Simulation summary

With r²SCAN+rVV10, we obtain for Ba3La2Bi3 [P63/mcm] a crystal density of 6.96 g cm⁻³, a ΔE vs. competing phases of 82 meV per atom, an atomisation energy per atom of 3.87 eV atom⁻¹ and a total density of states (TDOS) at EF of 0.18 per eV per atom. Calculations on PbCu₄Au₃O₁₂ [Im3̄, #204] with r²SCAN+U yield an E_form of -0.51 eV atom⁻¹. With PBEsol ΔSCF, scaled to measurement, we obtain for KGd(CO₃)₂ [C2/c, #15] a Ce³⁺ 4f→5d_1 excitation energy of 3.44 eV and an emission energy Eem of the 5d → 4f transition of Ce³⁺ of 3.15 eV. Calculations on CsRbBa₃IrTa₃O₁₃ [Cmcm, #63] with r²SCAN+rVV10 yield a volume per atom of 14.6 Å3/atom. With r2SCAN, we obtain for KBaSiTe3 [C2/m] an E_form of -1.13 eV atom⁻¹. With r2SCAN, we obtain for ZnAl [P6₃/mmc, #194] an E_form of 0.02 eV atom⁻¹. With r2SCAN, we obtain for MgTi₆C₃O₆ [P3̄1m, #162] a bulk modulus K of 151 GPa. With r2SCAN, we obtain for the (110) face of LaMnTi₂O₆ [P4₂/nmc, #137] a specific surface energy of 1.33 J/m². With r2SCAN, we obtain for KZr₆Se₈ [P3̄, #147] a net spin moment of 0.00 μB/atom. Calculations on TlRaBiTeO₆ [F4̄3m, #216] with r²SCAN+rVV10 yield a calculated energy band gap of 1.89 eV. With r2SCAN, we obtain for the (101̄3) face of Hf₂Hg [P6₃/mmc, #194] a vacuum work function of 3.96 eV. With r2SCAN, we obtain for the (001) face of KNaTlGaF₆ [P4₂/mmc, #131] a specific surface energy of 0.46 J/m². With HSE06+D3, we obtain for SnI₄ [Pa3̄, #205] a calculated smallest direct band-gap energy Eg,dir of 2.77 eV, a calculated electronic band gap Eg with SOC included of 2.41 eV, a crystal density of 4.90 g cm⁻³ and a ΔE vs. competing phases of -79 meV per atom. When SnI4 (Pa-3) is measured, the density is 4.46 g/cm³ (288 to 298 K). When SnI4 (Pa-3) is measured, the optical gap is 2.6 eV (film, UV-vis absorption). Calculations on GaSiTe [P6₃mc, #186] with r²SCAN+D4 yield a sliding barrier ΔE_slide of 1.14 meV/Å². Calculations on interstitial H in As2TeS2 [P21/c] with the study of a defect (r²SCAN+rVV10, against HSE06's band edges) yield a ΔHf of the defect at EF = E_VBM + Eg/2 in its most favorable growth limit of 1.37 eV. Calculations on Ni₂Cu₂Zn₃Sn [R3̄m, #166] with HSE06 yield a crystal density of 8.73 g cm⁻³ and a ΔE vs. competing phases of 21 meV per atom.